## In2S3 (Pbam), sheet, 2 layers
HSE06+D3(BJ) results
ionization potential: 6.89 eV

## WTaSe<sub>3</sub>Te (Imm2, No. 44), V<sub>W</sub><sup>0</sup>, periodic cell with 24 atoms
DFT-LDA results
density of states within about 0.4 eV of the Fermi level: 0.520 states/eV per atom

## SnPtLu (P31m, No. 157), V<sub>Lu</sub><sup>0</sup>, 27-atom cell, μ<sub>i</sub> = μ<sub>i</sub>(pure element)
SOGGA11 results
remark: doubtful: it includes the strain energy of another functional's geometry
formation energy: 3.67 eV

## ordered Sr<sub>2</sub>CaSn<sub>0.5</sub>Ge<sub>0.5</sub>Te<sub>4</sub> (C2/m, No. 12)
PET-OMat-S (machine-learned potential) results
bulk modulus: 35 GPa

## Ca<sub>2</sub>SrO<sub>3</sub>(10-10) surface (P-3m1, No. 164), 6.0 Å thick film
DFT (PBEsol) results
electron affinity: 1.29 eV

## CuPt<sub>2</sub>W (P4/mmm, No. 123), W<sub>Cu</sub><sup>0</sup>, 32-atom cell, μ<sub>i</sub> = μ<sub>i</sub>(pure element)
N12 results
remark: doubtful: it includes the strain energy of another functional's geometry
formation energy: 1.32 eV

## CdLiBO<sub>3</sub>(001) surface (P-1, No. 2), 5.5 Å thick film
HSE06 hybrid DFT results
computed smallest direct gap: 4.955 eV

## Cd3ZnS3Te (P3m1), (11-20) surface, 10.3 Å film
HISS results
computed band gap: 2.40 eV

## ordered Hf<sub>0.25</sub>Zr<sub>0.75</sub>O<sub>2</sub> (C222, No. 21), Sc<sub>Zr</sub> (site 1 of 2), site fraction 1/12
HSE06 hybrid DFT results
computed widest gap near the Fermi level: 4.034 eV
computed gap between filled and empty levels: 1.510 eV
net spin moment of the cell: 1 μB
largest spin moment on one atom: 0.451 μB

## ordered In<sub>0.6</sub>Ga<sub>0.4</sub>P<sub>0.8</sub>As<sub>0.2</sub> (Cm, No. 8), In<sub>Ga</sub><sup>0</sup> (site 1 of 2), 30-atom cell, μ<sub>i</sub> = μ<sub>i</sub>(pure element)
r2SCAN meta-GGA results
formation energy: 0.22 eV

## ordered Sr<sub>0.5</sub>Ca<sub>2.5</sub>Zn<sub>2</sub> (P4/mmm, No. 123)
PET-OMat-S (machine-learned potential) results
formation energy: -0.19 eV/atom

## Rh<sub>4</sub>YLa<sub>2</sub>Sb<sub>3</sub> (P-4m2, No. 115), Rh<sub>i</sub><sup>0</sup>, periodic cell with 30 atoms
DFT (PBEsol) results
density of states within about 0.4 eV of the Fermi level: 0.668 states/eV per atom

## MgCd3Te4 (Cm), (010) surface, 6.9 Å film
HSE06 hybrid DFT results
computed smallest direct gap: 2.763 eV

## AlMn<sub>8</sub>Ti<sub>3</sub> (P3m1, No. 156), V<sub>Ti</sub><sup>0</sup> (next to 1 Al, 12 Mn and 3 Ti), periodic cell with 36 atoms
optB88-vdW results
density of states within about 0.4 eV of the Fermi level: 1.174 states/eV per atom

## Co<sub>5</sub>Rh<sub>2</sub>Ir (I4/mmm, No. 139)
r2SCAN meta-GGA results
density: 11.56 g/cm³
mean distance to the nearest neighbour: 2.584 Å
lattice constant a: 5.274 Å
lattice constant c: 7.155 Å
mean distance from Co to its 12 nearest neighbours: 2.602 Å

## Hf6SnC (R-3)
r2SCAN meta-GGA results
formation energy: -0.40 eV/atom

## TaAsO<sub>5</sub>(100) surface (P4/n, No. 85), 10.0 Å thick film
r2SCAN meta-GGA results
electron affinity: 5.17 eV

## CdZn3Se4 (P-4m2), Sb substituting for Se (next to 4 Zn), 1 in 16
vdW-DF2 results
computed widest gap near the Fermi level: 0.315 eV
computed gap between filled and empty levels: 0.000 eV
experiment: CdZn3Se4 (alloy, F-43m): band gap = 2.46 eV (film, 15 K, photoluminescence)

## Hf2PbC (P63/mmc), N substituting for C, 1 in 8
SevenNet-l3i5 (machine-learned potential) results
substitution energy: -1.36 eV

## SnScY (P4/nmm, No. 129), Sn<sub>Sc</sub><sup>0</sup>, periodic cell with 24 atoms
BLYP results
density of states within about 0.4 eV of the Fermi level: 1.064 states/eV per atom

## Pt<sub>2</sub>YLa<sub>2</sub> (P4/mbm, No. 127), V<sub>Y</sub><sup>0</sup>, 30-atom cell, μ<sub>i</sub> = μ<sub>i</sub>(pure element)
HSE06 hybrid DFT results
remark: doubtful: it includes the strain energy of another functional's geometry
formation energy: 1.03 eV

## Ba5Zn4Ga (P4/mmm), (101) surface, 11.7 Å film
HISS results
remark: doubtful
density of states within about 0.2 eV of the Fermi level: 0.733 states/eV per atom

## SnCa<sub>2</sub>S<sub>4</sub> (Pbam, No. 55), S<sub>Sn</sub><sup>0</sup>, periodic cell with 28 atoms
evGW0@r²SCAN results
computed widest gap near the Fermi level: 2.151 eV
computed gap between filled and empty levels: 2.151 eV
experiment: undoped SnCa2S4 (orthorhombic): band gap = 2.32 eV

## Zn<sub>8</sub>RhMg<sub>3</sub> (R3m, No. 160)
SCAN+rVV10 results
remark: doubtful
density of states within about 0.4 eV of the Fermi level: 0.214 states/eV per atom